DFT results

Q: What does WC give for a (10-10) slab of In₂Sr (around 9 Å in thickness)?
A: The work function is 4.3 eV.

Q: What does MACE-MPA-0 (machine-learned potential) give for MnSb (P63/mmc)?
A: The energy of formation is -0.1 eV per atom.
Experimentally, it has a formation enthalpy of -27.2 kJ/mol, or -0.141 eV/atom (hexagonal, 298 K).

Q: What does PBE+D3(BJ) give for ordered In₀.₅Ga₀.₅Se₀.₅Te₀.₅ (P3m1)?
A: The bulk modulus is 26 GPa.

Task: estimate the r2SCAN result for the AlCrTiC(10-10) surface (P-3m1) (thickness t = 12.8 Å) (remark: doubtful).
Answer: density of states within about 0.2 eV of the Fermi level 0.734 states/eV per atom

Task: estimate the PBEsol result for ordered Ta₀.₅Nb₀.₅N (Imm2) (remark: without LO-TO splitting).
Answer: top optical phonon 592 cm⁻¹

Q: What does PBE+D3(BJ) give for the neutral tungsten vacancy (V_W) (next to 2 Mo, 1 S and 5 Te) in ordered W₀.₇₅Mo₀.₂₅STe (Pm) (supercell size: 24 atoms, reference: pure elements)?
A: The defect formation energy is 2.0 eV.

Task: estimate the PET-OMat-S (machine-learned potential) result for the neutral germanium vacancy (V_Ge) (6-fold site) in ZrSi2-type hafnium digermanide (supercell of 30 atoms, under germanium-rich conditions).
Answer: defect formation energy 1.0 eV

Task: estimate the PBE+D3(BJ) result for the neutral selenium vacancy (V_Se) in ordered In₀.₅Ga₀.₅S₀.₅Se₀.₅ (P-6m2) (supercell size: 32 atoms, reference: pure elements).
Answer: defect formation energy 1.7 eV

Task: estimate the r2SCAN result for the (100) surface of Hf2Al3 (Fdd2) (4.7 Å film).
Answer: mean distance to the nearest neighbour 2.805 Å, distance between the film's outermost nuclei 3.279 Å and shortest distance between two atoms 2.779 Å

Q: What does PBE give for CdPbTe₂ (R-3m)?
A: The elastic constant C33 is 64.13 GPa and the elastic constant C44 is 21.78 GPa.

Task: estimate the rev-vdW-DF2 result for a 2D sheet of rhombohedral boron nitride (1L).
Answer: mean electron mass 0.95 electron masses

Task: estimate the AM05 result for the (100) surface of NaAlSi (P4/nmm) (4.1 Å film).
Answer: calculated smallest direct gap 0.562 eV

Q: What does HSE06@PBE give for the cubic indium monophosphide(110) surface (F-43m) (thickness t = 4.2 Å)?
A: The ionization potential is 5.8 eV.
As measured, the (110) surface of InP (F-43m) has an ionisation energy of 5.85 eV ((110) face, photoemission).

Q: What does PBE+D3(BJ) give for bismuth(III) bromide (C2/m)?
A: The lattice constant a is 7.154 Å, the lattice constant b is 12.39 Å, the lattice constant c is 6.846 Å, the density is 5.233 g/cm³, the mean distance to the nearest neighbour is 2.885 Å and the β of the conventional cell is 110.1 °.
As measured, BiBr3 (P21/c) has a density of 5.7 g/cm³ (298 K).

Task: estimate the PBE+D3 result for a 2D sheet of ordered Mg₀.₅Zn₀.₅Sn₃O₄ (remark: doubtful: it includes the strain energy of another functional's geometry).
Answer: energy of mixing from MgSn3O4 and ZnSn3O4 as such sheets 0.533 meV/atom

Q: What does PBEsol give for the La₂OS₂(010) surface (Pnma) (thickness t = 6.1 Å)?
A: The electron affinity is 2.8 eV.